Calculated properties

Calculations on PSeSN$_{3}$Cl$_{2}$ (P$\bar{1}$) (keeping the VSeSN$_{3}$Cl$_{2}$ lattice) with r²SCAN+rVV10 yield an electron effective mass of 0.97 m_e. Calculations on ordered CdGe$_{0.5}$Si$_{0.5}$As$_{2}$ (P1) with PET-OMat-S (machine-learned potential) yield a shear modulus (Hill average) of 20.78 GPa, a Young's modulus (Hill average) of 54.82 GPa, a Poisson's ratio (Hill average) of 0.319, a longitudinal speed of sound in a polycrystal of 3.963 km/s, a transverse speed of sound in a polycrystal of 2.044 km/s and an elastic Debye temperature of 229.7 K. Calculations on SiSe$_{2}$ (P$\bar{3}$m1) with r²SCAN+rVV10 yield an electron effective mass of 0.32 m_e. With PET-OMat-S (machine-learned potential), we obtain for Ni3Au4 (I4/mmm) (+2.4% uniaxial strain along [100]) a volume of 15 Å³/atom. Calculations on Pb7Se3Te4 (R-3m) (+0.8% uniaxial strain along [0001]) with GFN1-xTB (tight binding) yield a volume of 28 Å³/atom. Calculations on Sc$_{5}$SnTe$_{4}$ (I4/m) with PET-OMat-S (machine-learned potential) yield a formation energy of -1.0 eV/atom. Calculations on TiNb2Mo3 (Cmmm) (+1.5% biaxial strain in the (010) plane) with DFT (r2SCAN) yield a volume of 17 Å³/atom. Calculations on Ti$_{2}$Ir$_{3}$Ru$_{3}$ (P$\bar{3}$m1) with DFT (PBEsol) yield a density of states within about 0.4 eV of the Fermi level of 1.018 states/eV per atom, a shear modulus (Hill average) of 120.3 GPa, a Young's modulus (Hill average) of 316.8 GPa, an elastic constant C11 of 463.1 GPa, an elastic constant C12 of 229.3 GPa and an elastic constant C13 of 188.2 GPa. Calculations on Li$_{9}$NTe$_{3}$ (Pm$\bar{3}$m) with LAK yield a hole mass (harmonic mean over directions) of 0.606 m_e and a median energy of the optical transitions of 5.938 eV. With DFT (r2SCAN), we obtain for AgCuIn$_{2}$S$_{4}$ (C2) a density of 4.816 g/cm³ and a mean distance to the nearest neighbour of 2.388 Å. Calculations on C$_{4}$H$_{9}$AsO$_{4}$S (Pc) with DFT (LDA) yield an electron effective mass of 2.99 m_e. With BEEF-vdW, we obtain for Co$_{6}$NiTa$_{2}$Si$_{2}$ (P3m1) a volume of 12 Å³/atom. With AM05, we obtain for BaLa$_{2}$Ir (R$\bar{3}$m) (remark: doubtful) a mean Fermi velocity of 2.931 10⁵ m/s. Calculations on Sr$_{3}$RuO$_{6}$ (R$\bar{3}$) with SevenNet-l3i5 (machine-learned potential) yield an elastic constant C44 of 24.45 GPa, a Poisson's ratio (Hill average) of 0.351, a longitudinal speed of sound in a polycrystal of 5.242 km/s, a transverse speed of sound in a polycrystal of 2.509 km/s and an elastic Debye temperature of 331.5 K. Calculations on BaSbAsO$_{6}$ (P$\bar{3}$1m) with DFT (PBEsol) yield a volume of 15 Å³/atom. Calculations on BaSb$_{5}$O$_{8}$ (P4/m) with DFT (LDA) yield a density of states within about 0.4 eV of the Fermi level of 0.174 states/eV per atom. Calculations on Ag2InGaTe4 (I-42m) with DFT (r2SCAN) yield a computed band gap of 0.2 eV. In the lab, AgGa0.5In0.5Te2 (alloy, I-42d) shows a band gap of 1.12 eV (film, 295 K, optical absorption edge). Calculations on La2CoPt3Ge4 (P-4m2) (spins alternating (001) planes) with DFT (PBEsol) yield a computed band gap of 0.0 eV. With DFT (PBEsol), we obtain for Mn$_{3}$Fe$_{3}$PtCo (P4mm) (remark: doubtful) a volume of 11 Å³/atom. Calculations on Nb$_{3}$Si$_{5}$C$_{8}$ (P3m1) (at 6 gigapascals) with DFT (PBEsol) yield a volume of 11 Å³/atom. Calculations on SnTe (I4/mmm) with SCAN+rVV10 yield a density of states within about 0.2 eV of the Fermi level of 0.221 states/eV per atom and a mean Fermi velocity of 6.296 10⁵ m/s. Calculations on K$_{2}$MnGeF$_{6}$ (R$\bar{3}$) with DFT (PBEsol) yield a hole mass (harmonic mean over directions) of 0.779 m_e and a largest spin moment on one atom of 4.505 μB. Calculations on Fe$_{8}$Co$_{4}$GaGe$_{3}$ (P$\bar{4}$3m) with DFT (PBEsol) yield an elastic constant C44 of 142.7 GPa, a largest spin moment on one atom of 2.666 μB, a Poisson's ratio (Hill average) of 0.340, a longitudinal speed of sound in a polycrystal of 6.028 km/s, a transverse speed of sound in a polycrystal of 2.967 km/s and an elastic Debye temperature of 443.9 K. Calculations on Sr$_{2}$BiI (P4/mmm) (ordering with P2/m symmetry, 67% of pairs unlike) with DFT (r2SCAN) yield a volume of 40 Å³/atom.